DFT results

* WTiO4 (P21212), (100) surface, 9.3 Å film: PBEsol+DMFT largest long-lived d-shell local moment in the paramagnetic state 0.094 μ_B, maximum short-time (τ = 0) d-shell moment 1.241 μ_B
* Ca2RhN2 (No. 139), (001) surface, film 6.1 angstroms in thickness: LDA calculated band gap 0.00 eV
* D019 Ti3In, substitutional Ga impurity at the In site, site fraction 1/6: PET-OMat-S (machine-learned potential) substitutional energy -0.59 eV
* Pd2Se3 (No. 167), (0001) surface, film 5.5 angstroms in thickness: r2SCAN density of states N(E) averaged over approximately EF ± 0.4 eV 0.904 states/eV per atom
* LaRhNiAl2 (P4/nmm), (100) surface, 6.4 Å film: HSE06 electron work function 3.67 eV
* K5HBr4 (No. 139), (001) surface, film 16.0 angstroms in thickness: r2SCAN surface formation energy 0.13 J/m2
* Sr2AgGe2 (No. 12): PBEsol mean atomic volume 25.2 Å³/atom
* Pt4AuSn (No. 11): SevenNet-l3i5 (machine-learned potential) formation enthalpy -0.20 eV atom⁻¹
* NaSr2LaS4 (P2/m), neutral Sr vacancy (site 2 of 2), 32-atom cell: r2SCAN cell spin magnetic moment 2 μ_B, largest local magnetic moment (spin contribution) 0.389 μ_B
* Sc6C2Bi3 (I4/mmm): HSE12s calculated band gap 0.00 eV
* Sn2Ge7Si3 (No. 8), substitutional Al impurity at the Sn site (next to 3 Ge and 1 Si), site fraction 1/6: r2SCAN substitutional energy -0.32 eV
* Cd2MgZnSTe3 (No. 8): r2SCAN mean atomic volume 30.5 Å³/atom
* Li2TeF6 (P-31m), (10-11) surface, 9.6 Å film: r2SCAN calculated band gap 4.49 eV
* IrNi5Zn6 (No. 65): PET-OMat-S (machine-learned potential) shear modulus (VRH average) 48.24 GPa, VRH-averaged elastic modulus E 131.4 GPa, ν_VRH 0.362, longitudinal acoustic velocity (polycrystalline average) 4.771 km s⁻¹, transverse wave speed cT in a polycrystalline solid 2.218 km s⁻¹, Debye temperature ΘD from the average sound velocity 321.4 K
* Ta3Ni (No. 223), neutral N at an interstitial site, supercell size: 32 atoms: v2-sregTM density of states N(E) averaged over approximately EF ± 0.4 eV 0.899 states/eV per atom
* AgInS2 (Pna21), (100) surface, 14.0 Å film: HSE06 calculated band gap 1.75 eV [measured: bulk AgInS2 (Pna21): band gap = 1.94 eV (powder, diffuse reflectance)]
* SrRu2GeP (I4mm), neutral Ge interstitial, 25-atom cell: r2SCAN density of states N(E) averaged over approximately EF ± 0.4 eV 0.330 states/eV per atom
* Po6Bi2As4Se3 (C2/m): PET-MAD-S 1.6+D3(BJ) (machine-learned potential) formation enthalpy -0.03 eV atom⁻¹
* Nb2Pd3 (No. 69): PBEsol+DMFT largest long-lived d-shell local moment in the paramagnetic state 0.149 μ_B, maximum short-time (τ = 0) d-shell moment 1.760 μ_B, QP mass enhancement 1.130
* TiTa2Ru5Al2 (P4/mmm): HSE06 formation enthalpy -0.87 eV atom⁻¹
* IrIn5 (No. 140), (100) surface, film 10.6 angstroms in thickness: optB88-vdW density of states N(E) averaged over approximately EF ± 0.2 eV 0.469 states/eV per atom
* CrNi5 (No. 123), (101) surface, film 9.5 angstroms in thickness: HSE12 (remark: doubtful) electron work function 4.22 eV
* Sr3CoC3PN2 (Pm): HSE06 effective mass of electrons 1.06 m₀
* Ba5Ag2Sn (No. 69), substitutional Pb impurity at the Ag site, site fraction 1/8: HSE06 density of states N(E) averaged over approximately EF ± 0.4 eV 0.768 states/eV per atom
* Sc2FeAl4Si2 (I4/mmm), neutral Ar interstitial, 36-atom cell: r2SCAN max. displacement of host atoms 0.231 Å
* Sc2SnAs (No. 166), neutral Sc-on-Sn antisite, supercell size: 28 atoms: HSE06 density of states N(E) averaged over approximately EF ± 0.4 eV 0.426 states/eV per atom
* TiCrCl6, two-dimensional structure: AM05 largest local magnetic moment (spin contribution) 3.199 μ_B
* VSe2H, neutral missing Se atom in a sheet, supercell size: 48 atoms: vdW-DF-cx ionization potential (IP) 5.59 eV
* V6IrNi (No. 200), substitutional Mn impurity at the Ni site, site fraction 1/4: PBEsol density of states N(E) averaged over approximately EF ± 0.4 eV 0.922 states/eV per atom
* Cd3SnPb2As3Sb3 (No. 8): rev-vdW-DF2 (remark: doubtful: it includes the strain energy of another functional's geometry) formation enthalpy 0.06 eV atom⁻¹
* Sc4GaC2Sb (No. 187): PBEsol formation enthalpy -0.69 eV atom⁻¹
* Sr4SnP (P4/mmm), (101) surface, 8.7 Å film: PBEsol surface formation energy 0.44 J/m2